Calculated properties

In experiments on InN (P63mc), the band gap is 0.67 eV. Within HSE06+D3(BJ), InN is found to have a calculated band gap of 0.58 eV. An ultrathin sheet of InSbSTe2 in R3m (1-layer) was studied in HSEsol, where its calculated smallest direct gap equals 1.119 eV. Within PBE, LaScTa2O8 in Cm is found to have a lattice constant a of 15.25 Å, a lattice constant b of 3.923 Å and a lattice constant c of 5.594 Å. When SiO2 (amorphous) is measured, the ionisation energy is 9.4 eV. The (110) surface of orthorhombic tridymite (SiO2) in C2221 (4.4 Å film) was studied in r2SCAN, where its ionization energy equals 8.76 eV. Within MACE-MPA-0 (machine-learned potential), the CoPtGeSi(010) surface in Pmc2_1 (18.1 Å slab) is found to have a surface energy of 1.61 J/m2. Au_Li^{0} (next to 4 Au and 4 Li) in Li3Au in Fm-3m (calculated in a cell of 32 atoms) was studied in PBEsol, where its mean outward shift of the defect site's first shell of neighbours equals 0.036 Å and its largest shift of a host atom equals 0.091 Å. Within optB86b-vdW, δ′-NbN in P63/mmc is found to have a density of states within about 0.2 eV of the Fermi level of 0.198 states/eV per atom and a mean Fermi velocity of 4.704 10⁵ m/s. V_Se^{0} (site 6 of 6) in W3MoS2Se6 in P3m1 (36-atom cell, chemical potentials of the pure elements) was studied in PET-OMat-S (machine-learned potential) (remark: doubtful: it includes the strain energy of another functional's geometry), where its formation energy equals 2.67 eV. Experimentally, GeSe (orthorhombic (GeS-type, Pnma)) has an ionisation energy of 5.47 eV (photoemission). A sheet of α-GeSe in Pnma (1 layer) was studied in PBE, where its ionization energy equals 4.50 eV. V_In^{0} (site 4 of 4) in In4GaP5 in Cm (30-atom cell, chemical potentials of the pure elements) was studied in PBE (remark: doubtful), where its formation energy equals 3.99 eV. the In2GaPAs2(11-20) surface in P3m1 (6.3 Å slab) was studied in PBE, where its surface energy equals 0.53 J/m2. Within PBE, v_Cl^{0} (2-fold site) in ZrCl4 in P2/c (supercell of 30 atoms, under zirconium-rich conditions) (remark: doubtful: it includes the strain energy of another functional's geometry) is found to have a formation energy of 1.15 eV. PdPtAsI in R3m was studied in optB88-vdW, where its density of states within about 0.2 eV of the Fermi level equals 0.427 states/eV per atom and its mean Fermi velocity equals 5.663 10⁵ m/s. Within PBEsol, a (110) film of FePt (about 8 Å thick, with Mn for the outermost Fe) is found to have a mean distance to the nearest neighbour of 2.645 Å, a height between the outermost atoms of 5.932 Å and a distance from a replaced site to the nearest atom of the rest of the film of 2.660 Å. Within LDA, the InGaNAs(11-20) surface in R3m (7.4 Å slab) is found to have a surface energy of 0.76 J/m2. Within PET-OMat-S (machine-learned potential), Zn_Al in TiTaAlC in P-3m1 (substituted fraction x = 1/8) is found to have a substitution energy of 0.60 eV. Within MACE-MPA-0 (machine-learned potential), Ag2Cr3Se4S2Te in P3 is found to have a volume of 19.3 Å³/atom. Within optB88-vdW, Fe_Zn^{0} in ZnFe2O4 in I4_1/amd (28-atom cell, chemical potentials of the pure elements) is found to have a formation energy of 0.42 eV. Within SevenNet-0 (machine-learned potential), zinc-blende GaAs in F-43m is found to have a highest zone-centre vibration of the computed cell of 217.2 cm⁻¹. The (010) surface of Ge2SiN4 in P21/m (4.5 Å film) was studied in HSE06@PBE, where its calculated smallest direct gap equals 1.740 eV. Within RPBE, a neutral As vacancy (next to 3 Co, 1 Ni and 6 Si) in CoNiSi2As2 in R3m (24-atom cell) is found to have a density of states within about 0.4 eV of the Fermi level of 0.485 states/eV per atom. Within PBEsol, TiIrO4 in Cmmm (remark: without LO-TO splitting) is found to have a highest zone-center phonon frequency of 773 cm-1. Within PBE, BaSc2B2O7 in R32 is found to have a static dielectric constant of 6.8. Within PBE, Sb substituting for Te in ZnTe in F-43m (1 in 16) is found to have a lattice constant a of 6.174 Å, a mean distance from the doped site to its 4 nearest neighbours of 2.604 Å and a change in volume per atom of -0.223 %.